DFT results

TiVO₄ (space group Pmn2₁)
functional: revTPSS
largest spin moment on one atom: 0.968 μB

MgCdZn₄S₆ (space group R3m), +1% biaxial strain in the (11-20) plane
functional: MACE-MPA-0 (machine-learned potential)
volume: 22 Å³/atom

W₂NCl₈ (space group P1̄)
functional: r2SCAN+rVV10
remark: doubtful
density of states within about 0.4 eV of the Fermi level: 0.382 states/eV per atom

CuMnSb (space group I4̄m2), +2% biaxial strain in the (100) plane, other dimensions held
functional: DFT-PBE
magnetic moment: 0.0 μB/atom

hcp Ru
functional: DFT-r2SCAN
density of states within about 0.2 eV of the Fermi level: 0.788 states/eV per atom
mean Fermi velocity: 6.940 10⁵ m/s

GeSi5N8 (space group Pm)
functional: DFT-PBEsol
computed smallest direct gap: 4.148 eV

MgAg (space group R3̄m)
functional: SevenNet-0 (machine-learned potential)
elastic Debye temperature: 215.8 K

Pt3NiGe2Si2 (space group Pm), +2.4% uniaxial strain along [010]
functional: DFT-PBE
lattice constant a: 5.595 Å
lattice constant b: 3.696 Å
lattice constant c: 5.988 Å
density: 11.34 g/cm³
mean distance to the nearest neighbour: 2.424 Å
shortest distance from Ni to its first shell of neighbours: 2.431 Å

B2 NiMn (space group Pm3̄m), at 10 GPa
functional: DFT-PBEsol
density of states within about 0.2 eV of the Fermi level: 0.780 states/eV per atom
mean Fermi velocity: 3.513 10⁵ m/s
spin polarisation near the Fermi level: -61.07 %
largest spin moment on one atom: 3.257 μB

TlHgCl₃ (space group Pm3̄m)
functional: rVV10
remark: doubtful: it includes the strain energy of another functional's geometry
formation energy: -0.8 eV/atom

ordered CeSn₀.₅Si₀.₅O₄ (space group I4̄m2), -1% biaxial strain in the (110) plane
functional: SevenNet-0 (machine-learned potential)
remark: without LO-TO splitting
highest zone-center phonon: 831 cm-1

MgZn₂O₃ (space group P6₃mc), at 3 GPa
functional: DFT-PBEsol
volume: 12 Å³/atom

ScGaAlN₃ (space group Cc)
functional: SevenNet-0+D3(BJ) (machine-learned potential)
bulk modulus: 175 GPa

face-centered cubic Sr
functional: AM05
Poisson's ratio (Hill average): 0.284
measured: Poisson's ratio 0.28 (α (A1), 298 K)

alpha-AgF₂ (space group Pbca)
functional: rVV10
volume: 14 Å³/atom
measured: volume 13.59 Å³/atom (diffraction)

ordered Sc₀.₅In₀.₅N (space group R3̄m), +3% uniaxial strain along [0001]
functional: DFT-PBE
hole mass (harmonic mean over directions): 0.432 m_e
energy relative to the unstrained cell: 10.70 meV/atom
uniaxial stress, positive in tension: 9.536 GPa

Mg₃Li₂Au (space group P3̄m1), -1.5% biaxial strain in the (10-10) plane
functional: PET-OMat-S (machine-learned potential)
volume: 18 Å³/atom

W₂ZrS₃Se₃, sheet
functional: DFT-PBE
remark: doubtful
ionization potential: 5.6 eV

TaNb₂CN₂ (space group Imm2), -3% biaxial strain in the (001) plane
functional: DFT-PBEsol
density of states within about 0.2 eV of the Fermi level: 0.305 states/eV per atom
energy relative to the unstrained cell: 38.04 meV/atom
mean in-plane stress, positive in tension: -19.61 GPa

CrFeAs₂ (space group P3̄m1)
functional: MACE-MPA-0 (machine-learned potential)
remark: doubtful: it relaxed to a cell whose proportions differ from the given one's by over 8%
shear modulus (Hill average): 46.38 GPa
Young's modulus (Hill average): 118.5 GPa
elastic constant C11: 113.8 GPa
elastic constant C12: 58.14 GPa
elastic constant C13: 87.94 GPa
elastic constant C33: 133.8 GPa

Nb₂RuCu (space group P4/mmm)
functional: PET-OMat-S (machine-learned potential)
lowest optical phonon at the zone centre (negative if imaginary): 99.30 cm⁻¹

wurtzite GaAs (space group P6₃mc), +3.6% uniaxial strain along [0001]
functional: GFN1-xTB (tight binding)
remark: without LO-TO splitting
highest zone-center phonon: 213 cm-1
measured: GaAs (P63mc): highest zone-centre phonon 267 cm⁻¹ (nanostructure, Raman scattering at room temperature)

Sb₂S₃, sheet
functional: DFT-HSE06
electron affinity: 4.8 eV

2H-WSe₂, +2.4% biaxial strain in the (0001) plane
functional: PBE+D3(BJ)
volume: 21 Å³/atom
measured: unstrained WSe2 (P63/mmc): volume 20.26 Å³/atom (diffraction)